DFT results

Within HSE06@PBE, CsGaS2-mC16 (+1% strain applied along the [010] axis) is found to have a theoretical smallest direct gap of 4.026 eV.
Within PET-MAD-S 1.6 (machine-learned potential), MgZr (P-6m2) (remark: without LO-TO splitting) is found to have an ω_max(Γ) of 237 cm-1.
Within DFT-LDA, rock-salt TaC (Fm-3m) is found to have an average DOS within approximately ±0.2 eV of the Fermi level of 0.304 states/eV per atom, an average Fermi velocity of 9.806 10⁵ m/s, a polycrystalline shear modulus in the Voigt-Reuss-Hill approximation of 245.3 GPa, an aggregate Young's modulus Y (VRH) of 601.5 GPa, a C11 of 828.8 GPa and a C12 of 134.2 GPa. In experiments on it, the shear modulus is 221 GPa, the Young's modulus is 560 GPa, the C11 is 550 GPa (B1, single crystal, neutron data) and the C12 is 150 GPa (B1, single crystal, neutron data).
orthorhombic PtSi (Pnma) was studied in AM05, where its atomic volume equals 15 Å³ per atom. As measured, it has a volume of 14.95 Å³/atom (diffraction).
CrWVO6 (P-421m) (+1.2% biaxial strain parallel to (001)) was studied in DFT (PBEsol), where its lattice parameter along the a axis equals 4.652 angstrom, its c lattice constant equals 8.651 angstrom, its ρ equals 6.789 g/cc, its mean nearest-neighbour distance equals 1.942 angstrom, its d_min(W–first shell) equals 1.927 angstrom and its longest W–neighbour distance in the first coordination sphere equals 1.966 angstrom.
Sr2ZrRuO6 (I4/m) (+2.4% biaxial strain parallel to (001)) was studied in r2SCAN meta-GGA, where its lattice parameter along the a axis equals 5.803 angstrom, its c lattice constant equals 8.008 angstrom, its ρ equals 5.709 g/cc, its mean nearest-neighbour distance equals 2.141 angstrom, its d_min(O–first shell) equals 1.956 angstrom and its longest O–neighbour distance in the first coordination sphere equals 2.108 angstrom.
Within DFT (PBE), HfZr3Se8 (C2/c) is found to have a formation enthalpy of -1.2 eV atom⁻¹.
In2AlP2As (P3m1) was studied in DFT (PBE), where its theoretical smallest direct gap equals 0.460 eV.
Li2AgBi (Fm-3m) was studied in PET-OMat-S (machine-learned potential), where its formation enthalpy equals -0.3 eV atom⁻¹.
W4SeTe7 (Pm) (+3% biaxial strain parallel to (001)) was studied in PBE+D3(BJ), where its atomic volume equals 25 Å³ per atom.
Within vdW-DF2, BaNiS2 (P4/nmm) (remark: doubtful) is found to have an average DOS within approximately ±0.2 eV of the Fermi level of 0.627 states/eV per atom.
κ-Fe3AlC (Pm-3m) was studied in r2SCAN meta-GGA (remark: doubtful), where its compression modulus equals 175 GPa.